First-principles data

Ta2Se3 (P2_1/m), +1% uniaxial strain along [100] | HSE06 | average volume per atom 20.1 Å³ per atom
NiCo2Si2 (P3m1) | BEEF-vdW | density of states within about 0.2 eV of the Fermi energy 0.792 states/eV per atom | spin polarisation of the electronic states near the Fermi level -40.43 % | largest atomic spin magnetic moment 1.582 Bohr magnetons
Pt5ScSb (P4/mmm), at 3 GPa | PBEsol | calculated bandgap energy 0.00 eV
SiBr4 (I-43m), at 0.5 GPa | rev-vdW-DF2 | average volume per atom 36.2 Å³ per atom; vs expt.: SiBr4 (P21/c) at ambient pressure: volume 33.91 Å³/atom (147 K, diffraction)
AuNi3Hf4 (Pm) | r²SCAN+rVV10 | calculated bandgap energy 0.00 eV
BaNiCl6 (R-3m), at 2 GPa | PBEsol+DMFT | maximum dynamically screened moment of a d shell in the paramagnetic state 0.028 Bohr magnetons | maximum equal-time d-shell moment 1.163 Bohr magnetons
Sc2S2Se (R-3m) | rev-vdW-DF2 (remark: without LO-TO splitting) | highest optical phonon frequency at Γ 345 1/cm
Hg2Cs2Br2I3Cl (Pm), +0.8% uniaxial strain along [001] | HSE06 (remark: doubtful: it relaxed to a cell whose proportions differ from the given one's by over 8%) | calculated lowest direct bandgap 3.440 eV | energy relative to the unstrained structure 0.139 meV/atom | uniaxial stress (tension positive) 0.034 GPa
cubic Laves phase Ni2Hf | PBEsol | compression modulus 197 GPa
ZrRuCoGe (F-43m) | r²SCAN | compression modulus 191 GPa
RhTa (P4/mmm) | PET-OMat-S (machine-learned potential) | second-order elastic constant C44 99.83 GPa | polycrystalline Poisson's ratio ν (Hill average) 0.365 | polycrystalline longitudinal elastic wave velocity v_l 4.620 km/s | speed of sound (shear waves, polycrystal) 2.131 km/s | Debye characteristic temperature from elastic data 284.1 K
Al6Tl4TiHf (I-42m) | PBEsol (remark: without LO-TO splitting) | highest optical phonon frequency at Γ 281 1/cm
SnTi8GeN4O2 (Imm2), -1.2% biaxial strain in the (001) plane | PBEsol | calculated bandgap energy 0.00 eV
AlScYLaO6 (R3), -1.5% uniaxial strain along [11-20] | r²SCAN (remark: doubtful) | conduction-band effective mass 3.24 m0
InB2N2Sb (P3m1) | LDA | average volume per atom 13.8 Å³ per atom
ZnRu3Hf4 (P4/mmm), at 8 GPa | MACE-MPA-0 (machine-learned potential) | average volume per atom 16.6 Å³ per atom